With revTPSS, we obtain for c-Hf3N4 a mean atomic volume of 10.6 Å^3/atom. As measured, it has a volume of 10.75 Å³/atom (diffraction).

Calculations on Cr [Im-3m, cubic] with vdW-DF3-opt2 yield a mean atomic volume of 11.4 Å^3/atom. In experiments on Cr (Im-3m), the volume is 11.99 Å³/atom (diffraction).

With LAK, we obtain for Ruddlesden-Popper Sr2TiO4 a mean atomic volume of 13.9 Å^3/atom. Measurements on it find a volume of 13.58 Å³/atom (diffraction).

With SCAN, we obtain for B2 PdAl a mean atomic volume of 13.9 Å^3/atom.

With PBEsol, we obtain for delafossite CuGaO2 a mean atomic volume of 10.9 Å^3/atom. As measured, it has a volume of 11.32 Å³/atom (diffraction).

With AM05, we obtain for full-Heusler Co2MnSi a mean atomic volume of 10.7 Å^3/atom. Experimentally, Co2MnSi (Fm-3m) has a volume of 11.09 Å³/atom (diffraction).

With BLYP, we obtain for alpha-SbO2 a mean atomic volume of 14.2 Å^3/atom. In the lab, it shows a volume of 12.90 Å³/atom (diffraction).

Calculations on Pt2Al3 [P-3m1] with r2SCAN yield a mean atomic volume of 16.0 Å^3/atom.

With revPBE+D3, we obtain for layered perovskite La2Ti2O7 [P2_1, monoclinic] a mean atomic volume of 12.7 Å^3/atom. When La2Ti2O7 (P21) is measured, the volume is 12.65 Å³/atom (diffraction).

Calculations on Heusler Pd2ZrIn with HSE06 yield a mean atomic volume of 17.8 Å^3/atom.

Calculations on Pb2V2O5(SeO3)2 [P-1, triclinic] with HSE06+D3 yield a mean atomic volume of 13.7 Å^3/atom. Experimentally, it has a volume of 14.04 Å³/atom (293 K, diffraction).

Calculations on phenacite (Be2SiO4) with optB88-vdW yield a mean atomic volume of 9.0 Å^3/atom. Experimentally, it has a volume of 8.75 Å³/atom (298 K, diffraction).